Simulation summary

* rhombohedral Sc<sub>2</sub>Se<sub>2</sub>Te (R3m): MACE-MPA-0+D3(BJ) (machine-learned potential) C44 18.29 GPa
* tetragonal ordered Ga<sub>0.5</sub>Al<sub>0.5</sub>P (P-4m2): PET-OMAD-S (machine-learned potential) C44 56.87 GPa, Poisson's ratio ν<sub>H</sub> in the Hill approximation 0.270, Vickers hardness predicted by an empirical model 6.604 GPa, polycrystalline longitudinal sound velocity 6.541 km s⁻¹, aggregate shear-wave velocity V<sub>S</sub> 3.671 km s⁻¹, Debye temperature Θ<sub>D</sub> from the average sound velocity 445.9 K
* cubic ordered Ta<sub>0.75</sub>Nb<sub>0.25</sub> (Fm-3m): PBEsol C44 63.07 GPa, Poisson's ratio ν<sub>H</sub> in the Hill approximation 0.362, polycrystalline longitudinal sound velocity 4.369 km s⁻¹, aggregate shear-wave velocity V<sub>S</sub> 2.029 km s⁻¹, Debye temperature Θ<sub>D</sub> from the average sound velocity 261.5 K; vs lab value: Ta0.75Nb0.25 (alloy, Im-3m): Debye temperature = 260 K
* trigonal In<sub>6</sub>P<sub>2</sub>As<sub>3</sub>Sb (P3m1): PET-OMAD-S (machine-learned potential) C44 37.53 GPa, Poisson's ratio ν<sub>H</sub> in the Hill approximation 0.315, polycrystalline longitudinal sound velocity 3.858 km s⁻¹, aggregate shear-wave velocity V<sub>S</sub> 2.004 km s⁻¹, Debye temperature Θ<sub>D</sub> from the average sound velocity 236.0 K
* In4Ga3Sb6As (R3m): PET-OMat-S (machine-learned potential) C44 19.14 GPa, Poisson's ratio ν<sub>H</sub> in the Hill approximation 0.274, Vickers hardness predicted by an empirical model 3.240 GPa, polycrystalline longitudinal sound velocity 3.593 km s⁻¹, aggregate shear-wave velocity V<sub>S</sub> 2.005 km s⁻¹, Debye temperature Θ<sub>D</sub> from the average sound velocity 207.7 K
* cubic SnAg<sub>3</sub> (Pm-3m): PBEsol C44 33.26 GPa, Poisson's ratio ν<sub>H</sub> in the Hill approximation 0.379, polycrystalline longitudinal sound velocity 3.675 km s⁻¹, aggregate shear-wave velocity V<sub>S</sub> 1.620 km s⁻¹, Debye temperature Θ<sub>D</sub> from the average sound velocity 207.2 K
* tetragonal ZrHfGe<sub>2</sub>O<sub>8</sub> (I-4m2): SevenNet-l3i5 (machine-learned potential) C44 79.90 GPa, Poisson's ratio ν<sub>H</sub> in the Hill approximation 0.314, polycrystalline longitudinal sound velocity 7.017 km s⁻¹, aggregate shear-wave velocity V<sub>S</sub> 3.651 km s⁻¹, Debye temperature Θ<sub>D</sub> from the average sound velocity 531.3 K
* Al2InGaO6 (R3, #146): SevenNet-l3i5 (machine-learned potential) C44 82.68 GPa, Poisson's ratio ν<sub>H</sub> in the Hill approximation 0.297, polycrystalline longitudinal sound velocity 7.612 km s⁻¹, aggregate shear-wave velocity V<sub>S</sub> 4.088 km s⁻¹, Debye temperature Θ<sub>D</sub> from the average sound velocity 628.7 K
* Ba2BiTaO6 (R-3): SevenNet-l3i5 (machine-learned potential) (remark: doubtful: the cell is unstable against strain in DFT) C44 28.11 GPa, Poisson's ratio ν<sub>H</sub> in the Hill approximation 0.443, polycrystalline longitudinal sound velocity 4.320 km s⁻¹, aggregate shear-wave velocity V<sub>S</sub> 1.387 km s⁻¹, Debye temperature Θ<sub>D</sub> from the average sound velocity 185.7 K
* H2NiO2 (P-3m1): rev-vdW-DF2 C44 35.90 GPa, largest atomic spin magnetic moment 1.587 μ_B, Poisson's ratio ν<sub>H</sub> in the Hill approximation 0.239; vs lab value: ordered moment = 2 μB (beta, brucite type, powder, for Ni, neutron diffraction)
* Cs2ZnS2O6 (R-3m): MACE-MPA-0+D3(BJ) (machine-learned potential) C44 15.65 GPa, Poisson's ratio ν<sub>H</sub> in the Hill approximation 0.337, polycrystalline longitudinal sound velocity 4.003 km s⁻¹, aggregate shear-wave velocity V<sub>S</sub> 1.984 km s⁻¹, Debye temperature Θ<sub>D</sub> from the average sound velocity 257.0 K
* tetragonal ZrSnPb<sub>2</sub>O<sub>6</sub> (P4/mmm): SevenNet-l3i5 (machine-learned potential) C44 64.63 GPa, Poisson's ratio ν<sub>H</sub> in the Hill approximation 0.288, polycrystalline longitudinal sound velocity 5.477 km s⁻¹, aggregate shear-wave velocity V<sub>S</sub> 2.991 km s⁻¹, Debye temperature Θ<sub>D</sub> from the average sound velocity 407.6 K
* Y2PdCdSn4 (P4/mmm): PET-OMat-S (machine-learned potential) C44 23.75 GPa
* TiO2 (P42/mnm), on the lattice of SnO2: PET-OMAD-S+D3(BJ) (machine-learned potential) C44 87.67 GPa, Poisson's ratio ν<sub>H</sub> in the Hill approximation 0.185, polycrystalline longitudinal sound velocity 7.448 km s⁻¹, aggregate shear-wave velocity V<sub>S</sub> 4.628 km s⁻¹, Debye temperature Θ<sub>D</sub> from the average sound velocity 663.1 K; vs lab value: unstrained TiO2 (P42/mnm): Poisson's ratio = 0.28 (296 K, purity 99.6%, sample density 4.01 g/cm3); unstrained TiO2 (rutile, P42/mnm): C44 = 125 GPa (single crystal, 293 K), longitudinal speed of sound = 9.26 km/s (polycrystal, Hill average from single-crystal data), transverse speed of sound = 5.076 km/s (single crystal, 298 K, Hill average from single-crystal constants, Brillouin scattering), Debye temperature = 758 K
* hexagonal ZrLu<sub>2</sub>Ba (P-6m2): PET-OMat-S (machine-learned potential) C44 2.75 GPa, Poisson's ratio ν<sub>H</sub> in the Hill approximation 0.385
* AlAsO4 (I-4): MACE-MPA-0 (machine-learned potential) C44 14.83 GPa, Poisson's ratio ν<sub>H</sub> in the Hill approximation 0.180, polycrystalline longitudinal sound velocity 4.160 km s⁻¹, aggregate shear-wave velocity V<sub>S</sub> 2.598 km s⁻¹, Debye temperature Θ<sub>D</sub> from the average sound velocity 327.6 K
* Al3P2As (P3m1): GFN1-xTB (tight binding) C44 29.81 GPa
* tetragonal AlScBi<sub>2</sub>O<sub>6</sub> (P4/mmm): MACE-MPA-0 (machine-learned potential) C44 84.14 GPa, Poisson's ratio ν<sub>H</sub> in the Hill approximation 0.272, polycrystalline longitudinal sound velocity 5.912 km s⁻¹, aggregate shear-wave velocity V<sub>S</sub> 3.309 km s⁻¹, Debye temperature Θ<sub>D</sub> from the average sound velocity 475.3 K
* trigonal Al<sub>7</sub>Ge<sub>2</sub>Si<sub>7</sub> (P3m1): MACE-MPA-0 (machine-learned potential) C44 14.96 GPa, Poisson's ratio ν<sub>H</sub> in the Hill approximation 0.399, polycrystalline longitudinal sound velocity 5.548 km s⁻¹, aggregate shear-wave velocity V<sub>S</sub> 2.275 km s⁻¹, Debye temperature Θ<sub>D</sub> from the average sound velocity 269.7 K
* trigonal Bi<sub>2</sub>Mg<sub>2</sub>Ba (P-3m1): PET-OMat-S (machine-learned potential) C44 20.36 GPa, Poisson's ratio ν<sub>H</sub> in the Hill approximation 0.256, polycrystalline longitudinal sound velocity 3.165 km s⁻¹, aggregate shear-wave velocity V<sub>S</sub> 1.812 km s⁻¹, Debye temperature Θ<sub>D</sub> from the average sound velocity 183.0 K
* InGaSeTe (P-6m2): PET-OMat-S+D3(BJ) (machine-learned potential) C44 9.45 GPa, Poisson's ratio ν<sub>H</sub> in the Hill approximation 0.264
* Zr2Nb3N5 (R-3m): PET-OMAD-S (machine-learned potential) C44 189.0 GPa, Poisson's ratio ν<sub>H</sub> in the Hill approximation 0.293, polycrystalline longitudinal sound velocity 7.327 km s⁻¹, aggregate shear-wave velocity V<sub>S</sub> 3.966 km s⁻¹, Debye temperature Θ<sub>D</sub> from the average sound velocity 593.0 K
* Al3NP2 (P3m1): PET-MAD-S 1.6 (machine-learned potential) C44 52.96 GPa, Poisson's ratio ν<sub>H</sub> in the Hill approximation 0.264, Vickers hardness predicted by an empirical model 8.248 GPa, polycrystalline longitudinal sound velocity 8.136 km s⁻¹, aggregate shear-wave velocity V<sub>S</sub> 4.609 km s⁻¹, Debye temperature Θ<sub>D</sub> from the average sound velocity 594.7 K
* cubic copper (Fm-3m): PBEsol C44 91.08 GPa, Poisson's ratio ν<sub>H</sub> in the Hill approximation 0.342, polycrystalline longitudinal sound velocity 5.126 km s⁻¹, aggregate shear-wave velocity V<sub>S</sub> 2.515 km s⁻¹, Debye temperature Θ<sub>D</sub> from the average sound velocity 372.9 K; vs lab value: C44 = 75.4 GPa (single crystal, 298 K, adiabatic), Poisson's ratio = 0.34 (fcc, 298 K), longitudinal speed of sound = 4660 m/s, or 4.66 km/s (sheet, grade M-1, acoustic wave velocities), transverse speed of sound = 2.26 km/s (293 K, isotropic solid), Debye temperature = 343 K (compiled low-temperature limit)
* rhombohedral Zn<sub>5</sub>Hg<sub>2</sub>S<sub>6</sub>Te (R3m): LDA C44 18.54 GPa, Poisson's ratio ν<sub>H</sub> in the Hill approximation 0.365, polycrystalline longitudinal sound velocity 4.224 km s⁻¹, aggregate shear-wave velocity V<sub>S</sub> 1.947 km s⁻¹, Debye temperature Θ<sub>D</sub> from the average sound velocity 234.0 K
* diamond-structure lead: r²SCAN C44 13.81 GPa, Poisson's ratio ν<sub>H</sub> in the Hill approximation 0.355, polycrystalline longitudinal sound velocity 2.281 km s⁻¹, aggregate shear-wave velocity V<sub>S</sub> 1.081 km s⁻¹, Debye temperature Θ<sub>D</sub> from the average sound velocity 104.5 K; vs lab value: Pb (Fm-3m): Poisson's ratio = 0.43 (approximate), longitudinal speed of sound = 2160 m/s (293 K), transverse speed of sound = 700 m/s (rolled); Pb (fcc, Fm-3m): Debye temperature = 105 K
* BaCaSn2O6 (P4/mmm, #123): rigid-ion Morse (force field) C44 82.63 GPa, Poisson's ratio ν<sub>H</sub> in the Hill approximation 0.259, polycrystalline longitudinal sound velocity 6.615 km s⁻¹, aggregate shear-wave velocity V<sub>S</sub> 3.773 km s⁻¹, Debye temperature Θ<sub>D</sub> from the average sound velocity 524.5 K
* rhombohedral ordered Sn<sub>0.1</sub>Si<sub>0.4</sub>Ge<sub>0.5</sub> (R3m): PET-OMAD-S (machine-learned potential) C44 29.76 GPa
* trigonal Al<sub>2</sub>ScYO<sub>6</sub> (P-3m1): SevenNet-l3i5 (machine-learned potential) C44 127.9 GPa, Poisson's ratio ν<sub>H</sub> in the Hill approximation 0.295, polycrystalline longitudinal sound velocity 8.383 km s⁻¹, aggregate shear-wave velocity V<sub>S</sub> 4.520 km s⁻¹, Debye temperature Θ<sub>D</sub> from the average sound velocity 669.2 K
* rhombohedral Ge<sub>5</sub>Si<sub>9</sub> (R3m): PET-MAD-S 1.6 (machine-learned potential) C44 44.20 GPa, Poisson's ratio ν<sub>H</sub> in the Hill approximation 0.244, Vickers hardness predicted by an empirical model 7.513 GPa, polycrystalline longitudinal sound velocity 6.502 km s⁻¹, aggregate shear-wave velocity V<sub>S</sub> 3.785 km s⁻¹, Debye temperature Θ<sub>D</sub> from the average sound velocity 452.9 K
* CdHgSTe (R3m): PBE (remark: doubtful) C44 11.02 GPa, Poisson's ratio ν<sub>H</sub> in the Hill approximation 0.358, polycrystalline longitudinal sound velocity 3.013 km s⁻¹, aggregate shear-wave velocity V<sub>S</sub> 1.419 km s⁻¹, Debye temperature Θ<sub>D</sub> from the average sound velocity 150.0 K
* wurtzite indium arsenide: PBE (remark: doubtful) C44 20.00 GPa, Poisson's ratio ν<sub>H</sub> in the Hill approximation 0.299, Vickers hardness predicted by an empirical model 3.473 GPa, polycrystalline longitudinal sound velocity 3.869 km s⁻¹, aggregate shear-wave velocity V<sub>S</sub> 2.072 km s⁻¹, Debye temperature Θ<sub>D</sub> from the average sound velocity 223.2 K; vs lab value: InAs (F-43m): Poisson's ratio = 0.3, microindentation hardness = 3.73 GPa, longitudinal speed of sound = 4.2 km/s, transverse speed of sound = 2.35 km/s, Debye temperature = 249 K (bulk value)